DFT results

Sr<sub>3</sub>Ga<sub>3</sub>Ge<sub>2</sub>TaO<sub>14</sub> [P321]; SevenNet-0+D3(BJ) (machine-learned potential); heat of formation: -2.48 eV/atom
CoNbW<sub>6</sub>Ta<sub>2</sub> [Amm2]; MACE-MPA-0 (machine-learned potential) (remark: without LO-TO splitting); highest phonon wavenumber at q = 0 (without LO–TO splitting): 212 cm^-1
magnesium metasilicate post-perovskite [Cmcm], -3% biaxial strain parallel to (001); HSE06 hybrid DFT; lattice parameter a: 2.599 Å; b-axis length: 8.808 Å; lattice parameter c: 6.726 Å; calculated density: 4.330 g/cm^3; mean nearest-neighbour distance: 1.815 Å; shortest center-to-vertex distance in the Si coordination polyhedron: 1.763 Å; vs measured: unstrained MgSiO3 (phase not stated): density = 3.18 g/cm³ (given as specific gravity)
GeCl<sub>3</sub>F<sub>3</sub>Si [C2/m]; SevenNet-l3i5+D3(BJ) (machine-learned potential); volume per atom: 24.0 Å3/atom
CdAsP [C2]; PET-MAD-S 1.6 (machine-learned potential) (remark: doubtful: it relaxed to a cell whose proportions differ from the given one's by over 8%); K<sub>0</sub>: 35 GPa
InCuAl<sub>2</sub>O<sub>5</sub> [P3m1]; rev-vdW-DF2; optical reflectivity at a wavelength of 589 nm: 16.76 %; n(589 nm): 2.169; extinction coefficient κ (λ = 589 nm): 0.616; n(193 nm): 2.102; extinction coefficient κ (λ = 193 nm): 0.803
TiZrSr<sub>2</sub>O<sub>6</sub> [P2<sub>1</sub>/c], in the Sr<sub>2</sub>ZrSnO<sub>6</sub> lattice; HSE06 hybrid DFT; calculated minimum direct energy gap: 4.033 eV
awaruite (FeNi<sub>3</sub>); rMS-RPBEl; volume per atom: 10.8 Å3/atom; vs measured: volume = 11.14 Å³/atom (diffraction)
Pb3 S1 Se1 Sn1 Te2 [Cm, No. 8]; HSE06 hybrid DFT; calculated density: 7.440 g/cm^3; mean nearest-neighbour distance: 2.959 Å
VMo<sub>3</sub>Te<sub>8</sub> [Pmm2]; DFT-LDA; net magnetic moment μ: 0.00 μB/atom
Al<sub>8</sub>Ru<sub>2</sub>Ni<sub>3</sub>Rh<sub>3</sub> [P4/mmm], -0.5% biaxial strain parallel to (001); r2SCAN meta-GGA; D(E) averaged from about 0.4 eV below to about 0.4 eV above E<sub>F</sub>: 0.326 states/eV per atom; E<sub>strain</sub>: 0.661 meV atom⁻¹; mean biaxial stress (tension positive): -1.753 GPa
CoMoTiHf [P4mm]; DFT-LDA (remark: doubtful: it includes the strain energy of another functional's geometry); heat of formation: -0.25 eV/atom
Re<sub>2</sub>Mo<sub>2</sub>S<sub>7</sub>Se [P3m1], 0.5 GPa; rVV10; volume per atom: 18.6 Å3/atom
AgAu3Al4O8 [R-3m]; DFT (PBEsol); θ<sub>D</sub> from the mean sound velocity: 437.3 K
SiN<sub>2</sub> [Pa-3], +2.4% biaxial strain parallel to (001); HSE06 hybrid DFT (remark: doubtful); harmonic average of the effective mass of holes over crystal directions: 0.678 m0
Al<sub>3</sub>Co<sub>3</sub>Si [R-3m]; DFT (PBEsol); heat of formation: -0.51 eV/atom